Crystal  Symmetry  experiment  Method  Calculated smallest direct gap [eV]
cubic Rb2SeBr6  Fm-3m, #225  -  HSE06@PBE  3.046
BN  Fmm2  BN (hexagonal (layered), P63/mmc): smallest direct gap = 6.42 eV (film, 300 K, photocurrent excitation spectroscopy)  DFT-PBE  4.524